- SrMgSe2 (space group R-3m), (10-10) surface plane, thickness t = 9.5 Å: HSE06 (remark: doubtful: the cells may differ in a second way, such as a distortion that only some of them made, so their differences needn't come from the stated change) calculated band gap 1.71 eV
- Zr8N2O (space group C2/m): LDA density of states within about 0.4 eV of the Fermi level 0.644 states/eV per atom
- Ti3In2Se6 (space group C2/m): HSE06 calculated band gap 0.00 eV
- GeSb2SeTe3 (space group Pm): rev-vdW-DF2 formation energy -0.14 eV/atom
- ZrTiO4 (zirconium titanate) (space group P21), (001) surface plane, thickness t = 5.1 Å: HSE06 electron affinity 1.38 eV
- TiNbMoGa (space group P4mm), neutral Ti antisite on the Nb site, 32-site supercell: HSEsol density of states within about 0.4 eV of the Fermi level 0.363 states/eV per atom
- Ga2SbAs (space group Cmmm): PBEsol+D3(BJ) (remark: doubtful: it includes the strain energy of another functional's geometry) energy of mixing from GaAs and GaSb in the P42/mnm structure 15.00 meV/atom
- Ga8N7P (space group Cm), neutral Ga vacancy (site 3 of 6), 32-site supercell: HSE06 (remark: doubtful: the moment doesn't fit the electron count, so bands are partly filled on this k-mesh) net spin moment of the cell 0.889 μB, largest spin moment on one atom 0.075 μB
- CsPS3 (space group Immm): WC formation energy -0.88 eV/atom
- β-ZnP2 (space group P21/c): r2SCAN+rVV10 calculated widest gap near the Fermi level 0.942 eV, calculated gap between filled and empty levels 0.942 eV [experimental value: band gap 1.6 eV (beta, monoclinic, exciton optical spectroscopy)]
- delta′-dititanium nitride, substitutional Au impurity at the Ti site, substitution level 1/20: PET-OMat-S (machine-learned potential) substitution energy 3.39 eV
- Ni3Cu3Sn2 (space group Pmmm), neutral Sn-on-Ni antisite (next to 4 Cu, 4 Ni and 4 Sn), 32-atom cell: r²SCAN density of states within about 0.4 eV of the Fermi level 0.438 states/eV per atom
- MgPd3In3 (space group R-3m), Ga substituting for In, 1 in 12: TM density of states within about 0.4 eV of the Fermi level 0.405 states/eV per atom
- Sc4Pt2CuZn (space group R-3m), (11-20) surface plane, thickness t = 9.2 Å: PBEsol density of states within about 0.2 eV of the Fermi level 0.876 states/eV per atom
- Ta2Te3, substitutional S impurity at the Te site (site 1 of 3) in a sheet, substitution level 1/18: TM substitution energy -0.97 eV
- AgAl (space group Fd-3m), substitutional Ge impurity at the Al site, substitution level 1/16: AM05 (remark: doubtful: it includes the strain energy of another functional's geometry) substitution energy 0.30 eV